According to rev-vdW-DF2, HfSTe [R-3m] has a ΔHf of -1.26 eV per atom.
At the r²SCAN level, ordered Si0.4Ge0.6 [R3m] (pressure: 3 GPa) shows a cell volume per atom of 20.9 A^3/atom.
At the r2SCAN+rVV10 level, CuO [Cmce] (+1.5% [010]/[100] shear strain) shows an average DOS within approximately ±0.2 eV of the Fermi level of 0.647 states/eV per atom, a strain-induced change in total energy of 0.202 meV per atom and a shear stress of 0.287 GPa.
According to r2SCAN+rVV10, Co6Ge6Hf [P6/mmm] (+1.6% (10-10) biaxial strain) has an average DOS within approximately ±0.4 eV of the Fermi level of 0.607 states/eV per atom.
At the HSE06+D3 level, CF4 phase II (pressure: 1 GPa) shows a cell volume per atom of 12.0 A^3/atom. Measurements on CF4 (C2/c) at ambient pressure find a volume of 13.32 Å³/atom (diffraction).
At the GGA-PBEsol level, RuSeTeTi6 [P-62c] shows a ΔHf of -0.57 eV per atom.
According to GGA-PBEsol, Fe2Ni7 [P-62m] (-2.4% (10-10) biaxial strain) has a cell volume per atom of 10.3 A^3/atom.
At the evGW0@r2SCAN level, CuNbO3 [R-3] shows a theoretical band gap Eg of 1.88 eV. Measurements on CuNbO3 (C2/m) find a band gap of 1.89 eV (powder, diffuse reflectance).
At the HSE level, Cu4GeMg2Zr [P4/mmm] shows a bulk modulus B0 of 87 GPa.
According to PET-OMAD-S (machine-learned potential), Cd2CuScTe4 [Aem2] has a ΔHf of -0.46 eV per atom.
At the DFT-LDA level, Pd2Sn [P63/mmc] (remark: doubtful: it includes the strain energy of another functional's geometry) shows a ΔHf of -0.52 eV per atom.
At the GGA-PBEsol level, BaFeTeO6 [P312] shows a cell volume per atom of 14.3 A^3/atom.
At the PET-MAD-S 1.6 (machine-learned potential) level, Ag2HgSiSe2Te2 [Pm] shows a ΔHf of -0.22 eV per atom.
At the HSEsol level, MgPt9Zr2 [P4/mmm] (+1% (110) biaxial strain) shows an average DOS within approximately ±0.4 eV of the Fermi level of 0.423 states/eV per atom, a strain-induced change in total energy of 4.191 meV per atom and a mean in-plane stress (negative in compression) of 4.285 GPa.
At the GGA-PBEsol level, K2NiO4Pb [P2/m] (AFM stacking of FM (100) layers) shows a theoretical band gap Eg of 0.54 eV.
At the AM05 level, Ti2MnRh2AuGa2 [P-4m2] (remark: doubtful: it includes the strain energy of another functional's geometry) shows a ΔHf of -0.61 eV per atom.
According to HSE06+D3(BJ), Pt2S2Se4V [P3m1] (in the ferromagnetic phase) has a net magnetic moment μ of 0.12 μ_B/atom.
According to MACE-MPA-0 (machine-learned potential), S3Sc2Y [P-3m1] (-3% uniaxial deformation along [11-20], cell otherwise fixed) has a strain-induced change in total energy of 9.252 meV per atom and an axial stress under uniaxial loading (tensile positive) of -5.557 GPa.
At the DFT-LDA level, AlAuSe4Ti [I-4] shows a photon energy at which the absorption coefficient reaches 10 μm⁻¹ of 1.279 eV, a spectral reflectance at 589 nm of 36.99 %, a 589 nm refractive index of 3.291, an extinction coefficient κ (λ = 589 nm) of 1.574, a 193 nm refractive index of 1.874 and an extinction coefficient κ (λ = 193 nm) of 1.557.
At the r2SCAN-L level, Mg3ZnHg2S4Se2 [P1] shows a theoretical band gap Eg of 1.76 eV.
At the HSE level, Ca2TeF2 [P-3m1] (-1.5% biaxial strain in the (11-20) plane, other dimensions held) shows a ⟨dNN⟩ of 2.419 Å, a smallest first-neighbour distance of fluorine of 2.255 Å and a d_max from F to its first coordination shell of 2.522 Å.
According to GGA-PBEsol, ordered Cd0.8Zn0.2Se [I-4] (-3.6% (001) biaxial strain) has a theoretical band gap Eg of 0.51 eV.
According to PET-MAD-S 1.6 (machine-learned potential), Ir3Y2Zr [P4/mmm] (+2% (001) biaxial strain) has a cell volume per atom of 19.6 A^3/atom.
At the HSE level, BiCuSn [R-3m] shows a cell volume per atom of 24.6 A^3/atom.
At the AM05 level, MnCoSi [I4mm] (on the lattice of MnCoGe) shows an average DOS within approximately ±0.2 eV of the Fermi level of 0.790 states/eV per atom, an avg. Fermi velocity vF of 2.610 10⁵ m/s, an electron spin polarization in an energy window around EF of 0.97 % and a highest spin magnetic moment among all atomic sites of 2.002 μ_B. When unstrained MnCoSi (Pnma) is measured, the ordered moment is 2.2 μB (powder, for Mn, neutron diffraction).
According to GGA-PBEsol, C8Si4TaTiW2 [Cm] has a cell volume per atom of 11.6 A^3/atom.
At the GGA-PBEsol level, Ti2CrIr2NiAl2 [P-4m2] shows a lowest optical-branch frequency at the BZ center (negative for an imaginary mode) of 115.7 cm^-1.
According to HSE, Cs2Ge2PbTe4 [C2/m] has a theoretical band gap Eg of 1.00 eV.
At the HSE level, Mo2NbW5 [P4/mmm] shows a theoretical band gap Eg of 0.00 eV.
At the r²SCAN level, CaTl2I4 [C2/m] shows a theoretical minimum vertical band gap of 3.560 eV.
According to GGA-PBEsol, LuSn2Zn [P4/nmm] has a ΔHf of -0.43 eV per atom.
At the r²SCAN level, LaZn4 [Cmcm] (+5.4% shear strain between [001] and [100]) shows an average DOS within approximately ±0.2 eV of the Fermi level of 0.552 states/eV per atom, a strain-induced change in total energy of 9.391 meV per atom and a shear stress of 2.776 GPa.